Formula	Symmetry	Case	Theory	Conduction band minimum below the vacuum level [eV]	lab value
Pb3SnS4	P21/m	(010) surface, 6.2 Å film	LDA	4.04	-
monoclinic KNaTl2O2(010) surface	Cm	7.1 Å thick film	SOGGA	2.19	-
monoclinic CsAsF4(100) surface	C2	19.0 Å thick film	HSE	1.48	-
tetragonal AgCuAl2Se4(100) surface	I-42m	14.0 Å thick film	HISS+SOC	4.84	-
ε-InSe	P-6m2	freestanding sheet, N = 2 layers	PBEsol+D3(BJ)	4.64	InSe (layered, R3m): electron affinity = 4.45 eV (few layers)
CdSnAsSb	Cc	(010) surface, 13.4 Å film	r²SCAN+D3(BJ)-ATM	4.32	-
inverse trirutile Cr2TeO6(001) surface	-	13.7 Å thick film	HSE	5.68	-
monoclinic LiMgCl2Br(010) surface	P21/m	7.5 Å thick film	r²SCAN	2.21	-